First-principles data

the Au3Ag2Sn3(10-11) surface (P63/mcm) (11.2 Å film) was studied in HISS, where its WF equals 4.5 eV.

As measured, PbZrO3 (Pbam) has a volume of 14.27 Å³/atom (100 K, diffraction). Within BEEF-vdW, PZO (R3c) is found to have a mean atomic volume of 15 Å^3/atom.

In the lab, BaH2TeO2F4 (Pmn21) shows an optical gap of 5.9 eV. Within hybrid DFT (HSE06), BaH2TeO2F4 (Pmn21) is found to have a calculated largest gap near EF of 6.487 eV and a calculated E_LUMO − E_HOMO of 6.487 eV.

Hf3S3Se2Te (Cm) was studied in rev-vdW-DF2, where its ΔHf equals -1.3 eV atom⁻¹.

Pd3Ag2S (P4132) was studied in PET-OMAD-S (machine-learned potential), where its Hill-averaged shear modulus GH equals 31.11 GPa, its VRH-averaged elastic modulus E equals 86.41 GPa, its elastic stiffness constant C11 equals 155.6 GPa, its elastic stiffness constant C12 equals 116.2 GPa, its elastic stiffness constant C44 equals 42.30 GPa and its VRH Poisson's ratio equals 0.389.

Within r2SCAN+D3(BJ)-ATM+SOC, a sheet of YSI (Pmmn) (1 layer) is found to have an IP of 6.8 eV.

Within r2SCAN+rVV10, the Zr5In3(110) surface (Fmmm) (12.7 Å film) is found to have a WF of 4.2 eV.

CrAl (Pnma) was studied in PBEsol+DMFT, where its max. long-lived d moment (PM state) equals 0.214 μ_B, its largest equal-time local magnetic moment of any d shell equals 2.005 μ_B and its mass enhancement factor equals 1.276.

the Hf2CN(100) surface (P4/nmm) (8.0 Å film) was studied in DFT (r2SCAN), where its electronic density of states near the Fermi level (within about 0.2 eV) equals 0.369 states/eV per atom.

Within HSE12s, the CrNbCN(11-20) surface (R3m) (6.1 Å film) (remark: doubtful: the run may have ended in a false, metastable or unconverged electronic or spin state) is found to have a net magnetic moment μ of 0.3 Bohr magnetons per atom.

the Rh5Pt4(001) surface (I4/mmm) (5.8 Å film) was studied in hybrid DFT (HSE06), where its calculated bandgap equals 0.0 eV.

Within DFT-PBEsol, AgTlGeF6 (F-43m) is found to have a unit-cell edge length a of 8.464 angstrom.

P_Se in ordered BeSe0.25Te0.75 (P-4m2) (1 in 8) was studied in BEEF-vdW (remark: doubtful), where its substitution energy equals 1.6 eV.

Within hybrid DFT (HSE06), Ta_Mg in chalcopyrite magnesium silicon phosphide (1 in 10) (remark: doubtful: it includes the strain energy of another functional's geometry) is found to have a substitution energy of 3.1 eV.

Ba_Ca in CaPd2Sb (Pnma) (1 in 8) was studied in DFT (r2SCAN), where its substitution energy equals 0.2 eV.

Within HISS, K2PtTe2 (C2/m) is found to have a calculated largest gap near EF of 1.702 eV and a calculated E_LUMO − E_HOMO of 1.702 eV.